At the DFT (PBEsol) level, Cs2PbSnBr4Cl2 (space group I4/mmm) shows a volume per atom of 37.6 A^3/atom.
According to PET-OMAD-S+D3(BJ) (machine-learned potential), Bi2Te3 (space group R-3m) has a volume per atom of 31.5 A^3/atom. In experiments on it, the volume is 33.95 Å³/atom (diffraction).